We ran DFT-PBE on LiCsO (Cmcm) (remark: doubtful: it includes the strain energy of another functional's geometry) and found that its E_f is -1.31 eV/atom.
When NbN (Fm-3m) is calculated with WC, the DOS within ~0.2 eV of E_F is 0.479 states/eV per atom.
When Ta2CoPb3O9 (Cmm2) is calculated with DFT-r2SCAN, the magnetic moment per atom is 0.20 μB per atom.
We ran DFT-PBEsol on In2GaSb2Bi (Imm2) and found that its lowest zone-center optical phonon frequency (negative if imaginary) is 26.68 cm-1.
When PtRuGeSi (P2_1) (-1.5% (010) biaxial strain) is calculated with DFT-PBE, the theoretical bandgap is 0.00 eV.
We ran DFT-PBEsol on a freestanding sheet of C (strained -1.6% along both in-plane axes) and found that its lowest zone-center optical phonon frequency (negative if imaginary) is 873.1 cm-1.
We ran RPBE on MoAg (Cmmm) and found that its DOS within ~0.2 eV of E_F is 0.740 states/eV per atom and its mean Fermi velocity ⟨v_F⟩ is 5.304 10⁵ m/s.
We ran HSE06@PBE on Al3GaAsSb3 (Cm) and found that its theoretical direct gap E_g,dir is 1.055 eV.
We ran PET-OMat-S (machine-learned potential) on HfSi3C2Ge2 (R3m) and found that its E_f is 0.11 eV/atom.
When YAuO2 (P4mm) (in the AuInO2 lattice) is calculated with rev-vdW-DF2, the mean nearest-neighbour (NN) spacing is 2.268 Å and the average distance from the Y site to its 4 nearest neighbors is 2.230 Å.
When Ni2GeSi (P21/m) is calculated with revTPSS (remark: doubtful: it includes the strain energy of another functional's geometry), the E_f is -0.47 eV/atom.
We ran DFT-PBEsol on LuAlO3 (Imma) and found that its hole effective mass (harmonic mean over directions) is 1.121 mₑ.
We ran HSE06@PBE on Lu4S5O (Cm) and found that its theoretical bandgap is 2.87 eV.
When MnSe (F-43m) (NSP calculation) is calculated with DFT-r2SCAN, the energy referenced to the solution from a ferromagnetic initial guess is 2281 meV per Mn atom.
When ScSbSe2Te (R3m) (uniaxial [1-100] strain of +2.25%) is calculated with MACE-MPA-0+D3(BJ) (machine-learned potential), the E_strained − E_unstrained is 2.045 meV per atom and the applied uniaxial stress (σ > 0 for tension) is 1.124 GPa.
When Co2Rh3Ru (C2/m) (+2.4% (001) biaxial strain) is calculated with DFT-PBE, the magnetic moment per atom is 0.56 μB per atom.
When B19 PdTi (Pmma) is calculated with DFT-r2SCAN, the lowest zone-center optical phonon frequency (negative if imaginary) is 79.31 cm-1.
When Co3GeSnS2 (R-3m) is calculated with DFT-PBEsol, the DOS within ~0.2 eV of E_F is 0.598 states/eV per atom, the spin polarization ratio near the Fermi energy is 10.32 % and the max. atomic spin moment m_s is 0.171 μB.
When HfCe2O6 (Immm) is calculated with DFT-PBEsol, the atomic volume is 12.2 A^3/atom.
When rocksalt LaSb is calculated with DFT-PBE, the bulk elastic modulus is 52 GPa. Experiment gives LaSb (Fm-3m) a bulk modulus of 71.5 GPa.
We ran PET-MAD-S 1.6 (machine-learned potential) on hcp Li (P6_3/mmc) (uniaxial [11-20] strain of +2%) (remark: without LO-TO splitting) and found that its ω_max(Γ) is 301 cm-1.
We ran WC on TaO2Cl (P4_2/mmc) (at p = 4.5 GPa) and found that its atomic volume is 18.2 A^3/atom.
We ran MS2 on TlCl (Pm-3m) and found that its atomic volume is 27.4 A^3/atom. Measurements on it find a volume of 29.68 Å³/atom (diffraction).
When CdMg4S3Se2 (R3m) is calculated with r2SCAN+rVV10, the theoretical bandgap is 2.69 eV.